double perovskite Sr2IrCuO6
functional: HISS
remark: not the ground state
largest single-site spin moment (m_max): 1.565 Bohr magnetons

lanthanum copper oxide (LaCu2O4) (I41/a, No. 88), Cd_Cu, 1 out of 8
functional: hybrid DFT (HSE06)
remark: doubtful: the cells may differ in a second way, such as a distortion that only some of them made, so their differences needn't come from the stated change
largest single-site spin moment (m_max): 0.714 Bohr magnetons

corundum-type Ga2O3, Re_Ga, 1 out of 16
functional: DFT (LDA)
remark: doubtful: differences from other cells or methods may come from unequal k-meshes, smearings or other settings
largest single-site spin moment (m_max): 1.714 Bohr magnetons

NaCl-type NdP, Sc_Nd, 1 out of 16
functional: DFT (r2SCAN)
remark: doubtful: the run may have ended in a false, metastable or unconverged electronic or spin state
largest single-site spin moment (m_max): 3.161 Bohr magnetons

Ni2Ge3O8 (C2/m), (100) surface, 9.4 Å film
functional: r2SCAN+rVV10
largest single-site spin moment (m_max): 1.680 Bohr magnetons

barium cerium iodide (BaCeI4) (C2/c, No. 15)
functional: hybrid DFT (HSE06)
largest single-site spin moment (m_max): 1.131 Bohr magnetons

zirconium molybdenum oxide (ZrMoO5) (C2/c, No. 15), H_O (site 2 of 3), 1 out of 20
functional: DFT (r2SCAN)
remark: doubtful: the result may have an error that comes from the set-up or the analysis
largest single-site spin moment (m_max): 0.434 Bohr magnetons

calcium manganese tin selenide (Ca2MnSnSe4) (P2/m, No. 10)
functional: DFT (LDA)
largest single-site spin moment (m_max): 4.281 Bohr magnetons

TiMnO4 (P2/c), (001) surface, 4.9 Å film
functional: r2SCAN+rVV10
remark: not the ground state
largest single-site spin moment (m_max): 2.520 Bohr magnetons

europium chromium oxide (EuCrO4) (I41/amd, No. 141), (100) facet, 3.6 Å thick
functional: DFT (r2SCAN)
largest single-site spin moment (m_max): 6.572 Bohr magnetons

delafossite CuFeO2 (R-3m, No. 166)
functional: hybrid DFT (HSE06)
largest single-site spin moment (m_max): 4.212 Bohr magnetons
experiment: ordered moment 4.4 μB (for Fe, by neutron diffraction)

TaRuFeAl intermetallic (F-43m, No. 216), (110) facet, 4.2 Å thick
functional: DFT-PBEsol
largest single-site spin moment (m_max): 0.586 Bohr magnetons

CoAg2Cu intermetallic (Pmm2, No. 25), Mn_Cu, 12.5% Mn doping
functional: DFT (r2SCAN)
largest single-site spin moment (m_max): 4.139 Bohr magnetons

magnesium cadmium tin oxide (Mg3CdSn2O8) (C2/m, No. 12), Nb_Sn, 1 out of 4
functional: HISS
remark: doubtful: differences from other cells or methods may come from unequal k-meshes, smearings or other settings
largest single-site spin moment (m_max): 0.571 Bohr magnetons

Mg3Pr intermetallic (Fm-3m, No. 225)
functional: DFT-PBEsol
largest single-site spin moment (m_max): 2.106 Bohr magnetons

HoH2O2Cl(010) surface (P21/m, No. 11), 3.6 Å thick
functional: DFT-PBEsol
largest single-site spin moment (m_max): 3.840 Bohr magnetons